Computed values

compound & space group & system & method & remark & result & lab value \\
\hline
Ca2O6ScTa & P4/mmm & - & DFT (r2SCAN) & - & a-axis length 4.000 Å; lattice parameter c 8.085 Å; theoretical density 5.161 g/cc; average nearest-neighbor distance ⟨d_NN⟩ 2.107 Å & - \\
Co3GeRuSi3 & R3 & - & PET-OMat-S (machine-learned potential) & - & ΔE_f -0.49 eV/atom & - \\
Co2Ir4GaAl & P4/mmm & - & r²SCAN+rVV10 & - & frequency of the lowest Γ-point optical mode (negative values denote imaginary frequencies) 83.69 1/cm & - \\
MnSb2Sc & P-3m1 & - & DFT (PBEsol) & - & C12 52.95 GPa; C13 56.63 GPa; C33 90.69 GPa; C44 75.52 GPa; maximum local spin moment 2.958 Bohr magnetons; ν_VRH 0.261 & - \\
AgScZn6 & Amm2 & - & PET-OMat-S (machine-learned potential) & - & ΔE_f -0.14 eV/atom & - \\
molybdenum mononitride & Pnma & - & MS0 & - & atomic volume 10.0 A^3/atom & MoN (P63mc): volume = 10.01 Å³/atom (diffraction) \\
Mo5Ti & Cmmm & with the lattice vectors of HfMo5 & vdW-DF3-opt1 & - & calculated bandgap energy 0.00 eV & - \\
CCsFO3Sr & P-6m2 & (11-20) biaxial strain, ε = -1% & DFT (r2SCAN) & - & strain-induced change in total energy 1.306 meV/atom; average in-plane stress (tensile positive) -0.976 GPa & - \\
Ca4O5Zn & I4 & (001) biaxial strain, ε = +1.5% & MACE-MPA-0 (machine-learned potential) & - & strain-induced change in total energy 3.978 meV/atom; average in-plane stress (tensile positive) 3.050 GPa & - \\
PbNb2S6 & P-31m & - & DFT (PBEsol) & - & C33 41.70 GPa; C44 16.76 GPa; ν_VRH 0.357; longitudinal wave velocity of the polycrystalline aggregate 3.676 km s⁻¹; transverse acoustic velocity v_T in polycrystalline form 1.735 km s⁻¹; Θ_D (elastic) 204.6 K & - \\
Co2NbTa3W2 & Pmm2 & with the lattice vectors of Ta3NbW2Ru2 & DFT (r2SCAN) & - & net magnetization 0.32 Bohr magnetons per atom & - \\
CrZn12 & Im-3 & with the lattice vectors of CrAl12 & hybrid DFT (HSE06) & - & electronic density of states near the Fermi level (within about 0.4 eV) 0.306 states/eV per atom; spin polarization near the Fermi level 3.73 %; maximum local spin moment 3.891 Bohr magnetons & - \\
NbSe12Sn2Ta3 & P1 & - & MACE-MPA-0 (machine-learned potential) & doubtful: it relaxed to a cell whose proportions differ from the given one's by over 8% & atomic volume 27.6 A^3/atom & - \\
AuGaSe2 & R-3m & - & DFT (r2SCAN) & - & theoretical density 7.438 g/cc; average nearest-neighbor distance ⟨d_NN⟩ 2.452 Å; a-axis length 3.810 Å; lattice parameter c 22.62 Å; average Ga-site bond length (6 nearest neighbors) 2.588 Å & - \\
Co2NiRu2 & I4mm & - & DFT (PBEsol) & - & ΔE_f 0.15 eV/atom & - \\
magnesium metasilicate post-perovskite & - & ε_[100] = +2.4%, uniaxial & DFT (PBEsol) & - & atomic volume 8.3 A^3/atom & unstrained MgSiO3 (Pbca): volume = 10.39 Å³/atom (diffraction) \\
As2BaCdCs2 & Pccm & - & hybrid DFT (HSE06) & - & atomic volume 38.4 A^3/atom & - \\
CdCu2Se4Si & I-42m & - & DFT (PBEsol) & - & atomic volume 21.9 A^3/atom & - \\
Li2MgS4Si & I-4 & (001) biaxial strain, ε = +2% & PET-MAD-S 1.6 (machine-learned potential) & - & strain-induced change in total energy 1.906 meV/atom; average in-plane stress (tensile positive) 0.733 GPa & - \\
1T-VTe2 & P-3m1 & no spin & LDA (VWN) & - & electronic density of states near the Fermi level (within about 0.4 eV) 0.831 states/eV per atom & - \\
InN5Sc4 & I4/m & - & DFT (r2SCAN) & - & hole eff. mass (directional harmonic avg.) 0.452 m0 & - \\
C10H6B2F4N4 & C2/m & - & rVV10 & - & ΔE_f -0.53 eV/atom & - \\
Pt5Rh & P4/mmm & (001) biaxial strain, ε = +1.5% & DFT (r2SCAN) & - & a-axis length 2.810 Å; lattice parameter c 11.56 Å; theoretical density 19.62 g/cc; average nearest-neighbor distance ⟨d_NN⟩ 2.756 Å; shortest Pt–neighbor distance in the first coordination shell 2.719 Å; maximum distance from Pt to its first-shell neighbors 2.810 Å & - \\
Pd2Ta3 & I4/mmm & biaxially strained by +3% in the (100) plane, cell otherwise fixed & LAK & - & electronic density of states near the Fermi level (within about 0.2 eV) 0.694 states/eV per atom & - \\